[hybrid DFT (HSE06)] rhombohedral CsGeI3 (space group R3m, rhombohedral): calculated smallest direct band-gap energy Eg,dir = 1.02 eV, calculated density = 4.62 g/cm3; vs measured: band gap = 1.51 eV (20 K, band-edge photoluminescence peak)
[hybrid DFT (HSE06)] orthorhombic RbNa2CuCl4 (space group Cmcm, orthorhombic): calculated smallest direct band-gap energy Eg,dir = 4.18 eV
[hybrid DFT (HSE06)] orthorhombic GeCl2 (space group Pbcn, orthorhombic): calculated smallest direct band-gap energy Eg,dir = 3.54 eV
[hybrid DFT (HSE06)] orthorhombic BeB2C2 (space group Pbcn, orthorhombic): calculated smallest direct band-gap energy Eg,dir = 2.17 eV
[hybrid DFT (HSE06)] cubic LiH (space group Fm-3m, cubic): calculated smallest direct band-gap energy Eg,dir = 3.96 eV
[hybrid DFT (HSE06)] orthorhombic NaGe2N3 (space group Cmc2_1, orthorhombic): calculated smallest direct band-gap energy Eg,dir = 4.19 eV
[hybrid DFT (HSE06)] orthorhombic LiCa2AuP2 (space group Pnma, orthorhombic): calculated smallest direct band-gap energy Eg,dir = 1.12 eV, calculated E_gap with SO coupling = 1.08 eV
[hybrid DFT (HSE06)] tetragonal PbThV2O8 (space group I-4, tetragonal): calculated smallest direct band-gap energy Eg,dir = 3.75 eV
[hybrid DFT (HSE06)] tetragonal Cs2Ge3O7 (space group P-42_1m, tetragonal): calculated smallest direct band-gap energy Eg,dir = 4.54 eV
[hybrid DFT (HSE06)] rhombohedral NaAcS2 (space group R-3m, rhombohedral): calculated smallest direct band-gap energy Eg,dir = 4.02 eV
[DFT (r2SCAN)] rhombohedral MgInGaO4 (space group R3m, rhombohedral): calculated smallest direct band-gap energy Eg,dir = 2.89 eV
[hybrid DFT (HSE06)] orthorhombic K2NiPt2Te4 (space group Fmmm, orthorhombic): calculated smallest direct band-gap energy Eg,dir = 1.23 eV